Computed values

Al2O3 (C2/m, monoclinic); GW (G₀W₀@PBEsol); calculated min. direct gap: 7.240 eV; vs expt.: Al2O3 (R-3c): band gap 8.8 eV
MgHgTe2 (Pmn21, orthorhombic), P = 2 GPa; DD-PBE0; calculated min. direct gap: 1.438 eV
KMg4P3 (P4/mmm); r²SCAN; calculated min. direct gap: 1.921 eV
ZnCdSSe (Cm, monoclinic), (001) biaxial strain, ε = +0.5%; r²SCAN; calculated min. direct gap: 1.586 eV; vs expt.: Cd0.5Zn0.5S0.5Se0.5 (wurtzite, P63mc): band gap 2.43 eV (film, 300 K, optical transmission)
Ca4N2ClI (R-3m, rhombohedral), (11-20) biaxial strain, ε = +2.4%; DD-RSH-CAM+SOC; calculated min. direct gap: 3.487 eV
fergusonite LuNbO4 (C2/c), +1.6% uniaxial strain along [100]; DD-r2SCANH; calculated min. direct gap: 6.153 eV
GaAl4P5 (I-4, tetragonal), (001) biaxial strain, ε = -1.6%; BEEF-vdW; calculated min. direct gap: 2.122 eV
Pb7S2Se3Te2 (R3m); HSE12s; calculated min. direct gap: 1.564 eV; harmonic mean of the directional hole effective masses: 0.919 m_e